First-principles data

PBEsol gives In2Al3As5 (indium aluminum arsenide) (space group C2) (ε_biax = -1.5% in the (001) plane, all other strains zero) a calculated band gap Eg of 1.11 eV.
PBE gives anatase-type zirconium oxide (space group I41/amd) (ε_biax = -3% in the (110) plane, all other strains zero) a calculated band gap Eg of 4.02 eV. Experimentally, unstrained ZrO2 (P21/c) has a band gap of 5.5 eV.
r2SCAN gives a two-dimensional crystal of CdTeMoO6 a calculated band gap Eg of 3.59 eV.
HSE06@PBE predicts that Sr2BiNbO6 (strontium bismuth niobium oxide) (space group Pmm2) (lattice parameters set to Ba2BiNbO6 values) has a calculated band gap Eg of 2.78 eV.
rev-vdW-DF2 predicts that Pb8S3Se5 (space group Pm) (-0.8% biaxial strain in the (001) plane) has a calculated band gap Eg of 0.27 eV.
LAK gives ZrNbN2 (zirconium niobium nitride) (space group P4/mmm) (+2% [001] uniaxial strain, lateral dimensions fixed) a calculated band gap Eg of 0.00 eV.
HSE06@PBE predicts that In3GaSe4 (indium gallium selenide) (space group P3m1) (+1.5% [1-100] uniaxial strain, lateral dimensions fixed) has a calculated band gap Eg of 0.82 eV.
PBEsol predicts that CdHgSSe (space group P3m1) (+1.6% uniaxial strain along [0001], other dimensions held) has a calculated band gap Eg of 0.00 eV.
LDA predicts that RbMnTe2 (rubidium manganese telluride) (space group I-4m2) has a calculated band gap Eg of 0.00 eV.
PBE predicts that AsTaO4 (space group Cmmm) has a calculated band gap Eg of 1.24 eV.
PBEsol predicts that Y2SiWO8 (space group I-4) ([001] axis strained uniaxially by +0.5%) has a calculated band gap Eg of 2.88 eV.
PBEsol+D3 gives Rb4KNaAu2O2 (space group P4/mmm) (-4.5% biaxial strain in the (001) plane) a calculated band gap Eg of 0.00 eV.
PBE predicts that VNb2TaS8 (vanadium niobium tantalum sulfide) (space group Cmmm) has a calculated band gap Eg of 0.00 eV.
GW (G0W0 from PBE) predicts that WMoTe4 (tungsten molybdenum telluride) (space group P-6m2) has a calculated band gap Eg of 1.03 eV.
rSCAN predicts that AuGaAl2Sb4 (gold gallium aluminum antimonide) (space group Cm) has a calculated band gap Eg of 0.00 eV.
GW (G0W0 from PBE) predicts that RuFe3Si4 (ruthenium iron silicide) (space group R3) (under biaxial strain of -0.5% in the (0001) plane) (remark: doubtful: the gap is so narrow that the bands may be crossed or inverted) has a calculated band gap Eg of 0.13 eV.